First-principles data

crystal; space group; system; experimental value; theory; remark; result
Sc5Pd2Bi; I4/mcm, tetragonal; -; -; DFT (r2SCAN); -; magnetization M 0.00 μB per atom
Zr4PTe5; C2/m, monoclinic; -; -; DFT (r2SCAN); -; bulk modulus 54 GPa
1T'-tantalum(IV) telluride; -; -; volume = 26.32 Å³/atom (diffraction); vdW-DF3-opt2; -; volume 26.2 A^3/atom
BaTb2MgO5; Immm; -; -; r2SCAN (on a learned potential's structures, which DFT didn't relax again where its forces were small, with any size correction from that potential's own relaxations); here with no correction for the supercell's size; lowest energy barrier for long-range migration of interstitial H 0.416 eV
HoBiSe3; Pnma; -; -; r2SCAN+rVV10; -; bulk modulus 44 GPa
SrCu5Al7; Imm2, orthorhombic; -; -; DFT (r2SCAN); -; "crystallographic density Dx 5.01 g/cc; decomposition energy (negative if stable) 46 meV atom⁻¹; cohesive energy per atom 3.84 eV atom⁻¹; density of states at the Fermi energy 0.23 per eV per atom"
Fe7Ni5; Cmmm, orthorhombic; interstitial zinc; -; DFT (r2SCAN); -; "single-Zn insertion potential -1.65 V; volume occupied by a single inserted Zn atom 20.7 Å^3; M_tot(host cell + one Zn atom) − M_tot(host cell) -0.28 μB"
TlIn5Se7; P21/m, monoclinic; neutral vacancy on the indium sublattice, In-rich chemical potentials; -; r2SCAN+rVV10; -; formation energy 2.15 eV
Ca2NbO4; Pbca, orthorhombic; non-spin-polarized; -; r2SCAN+rVV10; -; calculated band-gap energy 0.00 eV
LiInGe2O6; C2/c, monoclinic; -; -; DFT (r2SCAN); -; bulk modulus 93 GPa
Hf3Si2; P4/mbm, tetragonal; -; -; DFT (r2SCAN); -; adsorption energy E_ads of H at the r2SCAN level -1.33 eV
antifluorite dimagnesium germanide (111); Fm-3m, cubic; -; -; the study of adsorption in HSE06 (starting from r2SCAN+rVV10's structures); -; O adsorption energy (HSE06) 0.14 eV
CaIrZn3 (101); P4/nmm, tetragonal; slab: large; -; RPBE; -; "energy of chlorine adsorption with the revised Perdew–Burke–Ernzerhof (RPBE) functional -1.95 eV; DFT-RPBE OH adsorption energy -1.22 eV; RPBE adsorption energy of Cl relative to that of OH -0.73 eV"
SrGa4O7; C2/c; neutral O vacancy, O-rich; -; DFT (r2SCAN); -; formation energy 3.98 eV
Y5S7 (101); C2/m, monoclinic; -; -; r2SCAN+rVV10; -; specific surface energy 0.86 J/m²
Ta4Nb4Ru; I4/mmm; (310) surface; -; DFT (r2SCAN); -; work function φ 3.78 eV